Computed values

Crystal & Symmetry & System & Method & Remark & Result & experiment \\
\hline
Ca2Pb4Te3Se3 & Pmmm & 1 + 1 superlattice & HSE06 hybrid DFT & - & average volume per atom 31.4 Å^3/atom & - \\
CoSeS & Pmn2$_1$ & - & HSE06 hybrid DFT & - & N(E) within ~0.4 eV of E$_F$ 0.200 states/eV per atom; spin polarisation of the electronic states near the Fermi level 100 %; highest spin magnetic moment among all atomic sites 1.272 μ_B & - \\
scheelite-type SrMoO4 & I41/a & - & r2SCAN meta-GGA & - & unit-cell parameter a 5.420 Å; c-axis lattice parameter 11.98 Å; mass density 4.671 g/cm^3; average nearest-neighbour interatomic distance 1.912 Å; Sr–neighbour distance averaged over the 8 closest atoms 2.600 Å & a = 5.403, c = 12.041 Å (298 K, diffraction), density = 4.662 g/cm³ (scheelite) \\
AgIn$_3$Sb$_2$Se$_2$ & P-4m2 & - & DFT-LDA & doubtful: it includes the strain energy of another functional's geometry & ΔH$_f$ -0.17 eV per atom & - \\